First-principles data

BaCaHgP2 (Cmc21) by PBEsol → ΔE_f -0.9 eV/atom
NiAs-type ScTe, biaxially strained by -1.5% in the (101̄0) plane, cell otherwise fixed by r2SCAN (remark: doubtful) → Fermi velocity averaged over the Fermi surface 3.056 10⁵ m/s
Co3CuSe4S4 (C2/m) by r2SCAN+rVV10 → average DOS within approximately ±0.4 eV of the Fermi level 0.461 states/eV per atom
monoclinic C₁₀H₆O₆ (C2/c, monoclinic) by BEEF-vdW → calculated bandgap 2.5 eV
tetragonal PbIn₂Te₄ (I422, tetragonal) by r2SCAN → harmonic mean of the directional hole effective masses 0.555 mₑ
orthorhombic Be₂GeSiAs₄ (Ama2, orthorhombic) by AK13 → harmonic mean of the directional hole effective masses 0.273 mₑ
Cr2GaC MAX phase (P63/mmc) by SCAN (remark: doubtful: it includes the strain energy of another functional's geometry) → ΔE_f 0.0 eV/atom
Fe3CoNi8 (Cmmm) by LDA → net magnetization 1.2 Bohr magnetons per atom
tetragonal HfTiO₄ (P4/nmm, tetragonal), lattice parameters set to HfZrO₄ values by HLE17 → average electron effective mass 2.10 mₑ
YAB (YAl3B4O12) (R32), at 16 GPa by GLLB-SC → calculated bandgap 9.6 eV; vs experiment: YAl3B4O12 (R32) at ambient pressure: optical gap 7.5 eV (ultraviolet transmission cutoff)
A15 V3Si (Pm-3n), +1.5% shear strain between [110] and [001] by PBEsol+DMFT → largest persistent d-electron local moment in the paramagnet 0.292 Bohr magnetons, maximum equal-time d-shell moment 1.875 Bohr magnetons, quasiparticle mass renormalization 1.301
rhombohedral In₂Ga₂S₃Se (R3m, rhombohedral) by r2SCAN+D3(BJ) → harmonic mean of the directional hole effective masses 0.413 mₑ
tetragonal Cu₅PtNi₂ (I4/mmm, tetragonal) by EAM (force field) → mean atomic volume 12 Å³ per atom
C18H14O2Se2 (P-1), -0.75% biaxial strain in the (010) plane by HSE06+D3(BJ) → calculated bandgap 1.1 eV
tetragonal Ba₂CdSn₂O₇ (I4/mmm, tetragonal), at a pressure of 10 GPa by r2SCAN → mean atomic volume 14 Å³ per atom
InGa2AlSb4 (I-4) by PBEsol → Hill shear modulus 27.53 GPa, modulus of elasticity (Hill average) 69.75 GPa, C11 75.76 GPa, C12 37.30 GPa, C13 37.09 GPa